Calculated properties

formula & space group & system & theory & remark & result & measured \\
\hline
KLiO & F-43m & - & MACE-MPA-0 (machine-learned potential) & - & E_form -1.13 eV per atom & - \\
BiScO3 & P3m1 & on the lattice of LuScO3 & PET-OMat-S (machine-learned potential) & - & elastic tensor component C44 111.1 GPa & - \\
SnSi2Ge3 & P3m1 & +1% uniaxial deformation along [0001] & GFN1-xTB (tight binding) & - & strain energy 0.827 meV per atom; uniaxial stress σ (positive in tension) 1.056 GPa & - \\
SiSn & F-43m & - & RPBE & - & calculated bandgap 0.28 eV & - \\
ordered Hf0.5Ti0.5O2 & I-4m2 & strained +0.75% in shear between [110] and [001] & GW (G₀W₀@PBE) & doubtful: the cells may differ in a second way, such as a distortion that only some of them made, so their differences needn't come from the stated change & calculated bandgap 4.28 eV & Hf0.5Ti0.5O2 (orthorhombic, Pbcn): optical gap = 3.42 eV (nanostructure, nanocrystalline sputtered film, allowed indirect transition, optical transmission) \\
Pb (lead) & Fm-3m & - & PET-OMat-S (machine-learned potential) & - & Hill-averaged shear modulus GH 6.00 GPa; VRH-averaged elastic modulus E 17.18 GPa; elastic tensor component C11 46.75 GPa; elastic tensor component C12 38.50 GPa; elastic tensor component C44 7.72 GPa & shear modulus = 5.4 GPa (polycrystal, rolled), Young's modulus = 16 GPa (fcc, 298 K), C11 = 47.6 GPa (single crystal, 298 K), C12 = 42.31 GPa (fcc, single crystal, 296 K, adiabatic), C44 = 14.4 GPa (single crystal, 293 K, adiabatic, vibrating rod resonance) \\
SrRuO3 (SRO) & C2/m & - & PBE & - & shortest interatomic distance involving Ru 1.950 angstrom & - \\
Cd4SSeTe2 & Pm & - & PBE+D3(BJ) & - & E_form -0.46 eV per atom & - \\
Cu6Cr2O8BrCl & P4mm & - & LDA & - & D(E) averaged from about 0.4 eV below to about 0.4 eV above EF 0.363 states/eV per atom & - \\
paraelectric lithium niobate & - & - & PBEsol & - & volume 10.6 Å^3/atom & volume = 10.29 Å³/atom (diffraction) \\
SnSiC2 & P3m1 & -1.5% uniaxial strain along [1-100] & PET-MAD-S 1.6 (machine-learned potential) & - & volume 13.0 Å^3/atom & - \\
InNaO & P4/mmm & -1.2% biaxial strain in the (001) plane & LDA & - & D(E) averaged from about 0.2 eV below to about 0.2 eV above EF 0.207 states/eV per atom; Fermi-surface average of vF 5.880 10⁵ m/s; strain energy 1.686 meV per atom; mean biaxial stress (tension positive) -1.551 GPa & - \\